Calculated properties

Ba3SrMg2P3Cl3 [Cm]
functional: DFT (PBEsol)
ρ: 3.388 g/cm³
mean nearest-neighbour distance: 2.733 angstrom
cell parameter a: 18.46 angstrom
cell length b: 4.345 angstrom
cell parameter along the c axis: 9.405 angstrom
lattice parameter β (conventional cell): 103.7 °

rhombohedral LiTaO3 (lithium tantalum oxide) [#167]
functional: DFT (PBE)
ρ: 7.199 g/cm³
mean nearest-neighbour distance: 1.987 angstrom
cell parameter a: 5.224 angstrom
cell parameter along the c axis: 13.81 angstrom
average distance between Ta and its 6 nearest neighbours: 1.998 angstrom
experiment: a = 5.22, c = 13.763 Å (trigonal); LiTaO3 (R3c): density 7.454 g/cm³

cubic HfTa3C4 (hafnium tantalum carbide) [#215]
functional: DFT (PBEsol)
ρ: 11.27 g/cm³
mean nearest-neighbour distance: 2.086 angstrom
cell parameter a: 4.840 angstrom
average distance between Hf and its 4 nearest neighbours: 2.156 angstrom
average distance between Ta and its 4 nearest neighbours: 2.076 angstrom

hexagonal Bi3Y8SbS6 [#187]
functional: DFT (PBEsol)
ρ: 5.650 g/cm³
mean nearest-neighbour distance: 2.797 angstrom
cell parameter a: 8.370 angstrom
cell parameter along the c axis: 8.005 angstrom
average distance between Sb and its 6 nearest neighbours: 3.174 angstrom
average distance between Bi and its 6 nearest neighbours: 3.125 angstrom

triclinic Zn10S6TeSe3 [#1]
functional: DFT (PBEsol)
ρ: 4.813 g/cm³
mean nearest-neighbour distance: 2.354 angstrom
cell parameter a: 5.510 angstrom
cell length b: 8.705 angstrom
cell parameter along the c axis: 8.709 angstrom
average distance between Se and its 4 nearest neighbours: 2.439 angstrom

orthorhombic CuSbS2 [#62]
functional: DFT (PBEsol)
ρ: 5.178 g/cm³
mean nearest-neighbour distance: 2.318 angstrom
cell parameter a: 6.012 angstrom
cell length b: 3.764 angstrom
cell parameter along the c axis: 14.14 angstrom
average distance between Sb and its 3 nearest neighbours: 2.552 angstrom
experiment: density 5.01 g/cm³ (chalcostibite, calculated from X-ray cell), a = 6.018, b = 3.796, c = 14.495 Å (diffraction, on the paper's own axes)

cubic Co-Fe compound Co3Fe [#221]
functional: DFT (PBE)
ρ: 8.665 g/cm³
mean nearest-neighbour distance: 2.507 angstrom
cell parameter a: 3.546 angstrom
average distance between Co and its 12 nearest neighbours: 2.507 angstrom

triclinic In6GaB2Al3Sb12 [#1]
functional: DFT (PBEsol)
ρ: 5.427 g/cm³
mean nearest-neighbour distance: 2.560 angstrom
cell parameter a: 8.738 angstrom
cell length b: 9.783 angstrom
cell parameter along the c axis: 9.789 angstrom
average distance between Ga and its 4 nearest neighbours: 2.715 angstrom

trigonal Mg2CdCl6 (magnesium cadmium chloride) [#162]
functional: PBE+D3(BJ)
ρ: 2.975 g/cm³
mean nearest-neighbour distance: 2.529 angstrom
cell parameter a: 6.406 angstrom
cell parameter along the c axis: 5.870 angstrom
average distance between Mg and its 6 nearest neighbours: 2.515 angstrom
average distance between Cd and its 6 nearest neighbours: 2.637 angstrom

orthorhombic SnGe2O6 [#21]
functional: DFT-LDA
ρ: 3.705 g/cm³
mean nearest-neighbour distance: 1.747 angstrom
cell parameter a: 5.449 angstrom
cell length b: 9.704 angstrom
cell parameter along the c axis: 6.102 angstrom
average distance between Ge and its 4 nearest neighbours: 1.725 angstrom

tetragonal Ca2SeO [#123]
functional: DFT (PBEsol)
ρ: 3.591 g/cm³
mean nearest-neighbour distance: 2.724 angstrom
average distance between Se and its 6 nearest neighbours: 2.726 angstrom
average distance between O and its 6 nearest neighbours: 2.726 angstrom

monoclinic Pb3SnGe4Si4 [#8]
functional: r2SCAN meta-GGA
ρ: 5.927 g/cm³
mean nearest-neighbour distance: 2.487 angstrom
cell parameter a: 13.97 angstrom
cell length b: 4.215 angstrom
cell parameter along the c axis: 12.05 angstrom
lattice parameter β (conventional cell): 115.5 °

ilmenite-type MgSiO3
functional: DFT (PBE)
ρ: 3.686 g/cm³
mean nearest-neighbour distance: 1.829 angstrom
cell parameter a: 4.782 angstrom
cell parameter along the c axis: 13.70 angstrom
average distance between Mg and its 3 nearest neighbours: 2.010 angstrom
experiment: density 3.795 g/cm³ (ilmenite structure, 298 K), a = 4.722, c = 13.56 Å (ilmenite, hexagonal setting, powder X-ray diffraction)

AlIn3SbAs3 [R3m]
functional: DFT (PBEsol)
ρ: 5.263 g/cm³
mean nearest-neighbour distance: 2.571 angstrom
cell parameter a: 8.609 angstrom
cell parameter along the c axis: 10.59 angstrom
average distance between As and its 4 nearest neighbours: 2.613 angstrom
average distance between Sb and its 4 nearest neighbours: 2.731 angstrom

spinel Co2MgO4
functional: DFT (PBE)
ρ: 5.035 g/cm³
mean nearest-neighbour distance: 1.936 angstrom
cell parameter a: 8.163 angstrom
average distance between Mg and its 4 nearest neighbours: 1.971 angstrom
experiment: a = 8.13 Å (H1_1 (spinel type), diffraction)

orthorhombic GaS (gallium sulfide) [#58]
functional: DFT (PBEsol)
ρ: 4.219 g/cm³
mean nearest-neighbour distance: 2.326 angstrom
cell parameter a: 4.597 angstrom
cell length b: 9.582 angstrom
cell parameter along the c axis: 3.638 angstrom
average distance between Ga and its 4 nearest neighbours: 2.372 angstrom
experiment: GaS (hexagonal (lamellar), P63/mmc): density 3.86 g/cm³

monoclinic VTaSb2O10 [#8]
functional: DFT (PBEsol)
ρ: 5.692 g/cm³
mean nearest-neighbour distance: 1.868 angstrom
cell parameter a: 7.673 angstrom
cell length b: 7.529 angstrom
cell parameter along the c axis: 6.690 angstrom
lattice parameter β (conventional cell): 106.4 °

orthorhombic RhCo2Ir3HfAs4 [#38]
functional: DFT (PBE)
ρ: 12.79 g/cm³
mean nearest-neighbour distance: 2.459 angstrom
cell parameter a: 3.689 angstrom
cell length b: 7.241 angstrom
cell parameter along the c axis: 12.40 angstrom
average distance between Rh and its 2 nearest neighbours: 2.353 angstrom

SnAlInGeO6 [R3]
functional: DFT (PBEsol)
ρ: 6.138 g/cm³
mean nearest-neighbour distance: 1.963 angstrom
cell parameter a: 5.161 angstrom
cell parameter along the c axis: 15.10 angstrom
average distance between In and its 6 nearest neighbours: 2.250 angstrom
average distance between Al and its 6 nearest neighbours: 1.944 angstrom

YP2 [Pnma]
functional: DFT (PBEsol)
ρ: 4.567 g/cm³
mean nearest-neighbour distance: 2.598 angstrom
cell parameter a: 6.418 angstrom
cell length b: 3.565 angstrom
cell parameter along the c axis: 9.589 angstrom
average distance between Y and its 9 nearest neighbours: 2.867 angstrom

HfZrTi2O8 [Pm]
functional: DFT (PBE)
ρ: 5.798 g/cm³
mean nearest-neighbour distance: 2.002 angstrom
cell parameter a: 4.747 angstrom
cell length b: 3.129 angstrom
cell parameter along the c axis: 9.514 angstrom
lattice parameter β (conventional cell): 90.06 °

triclinic SnLi4Ge3N4O4 [#1]
functional: DFT (PBEsol)
ρ: 4.402 g/cm³
mean nearest-neighbour distance: 1.837 angstrom
cell parameter a: 5.076 angstrom
cell length b: 5.500 angstrom
cell parameter along the c axis: 6.545 angstrom
average distance between Sn and its 4 nearest neighbours: 2.030 angstrom

CsTiICl2 [P4/mmm]
functional: DFT (PBEsol)
ρ: 4.302 g/cm³
mean nearest-neighbour distance: 2.806 angstrom
cell parameter a: 5.067 angstrom
cell parameter along the c axis: 5.692 angstrom
average distance between Cl and its 2 nearest neighbours: 2.533 angstrom
average distance between I and its 2 nearest neighbours: 2.846 angstrom

monoclinic Sn4S5TeSe2 [#8]
functional: DFT (PBEsol)
ρ: 5.076 g/cm³
mean nearest-neighbour distance: 2.628 angstrom
cell parameter a: 12.75 angstrom
cell length b: 7.685 angstrom
cell parameter along the c axis: 7.404 angstrom
lattice parameter β (conventional cell): 123.9 °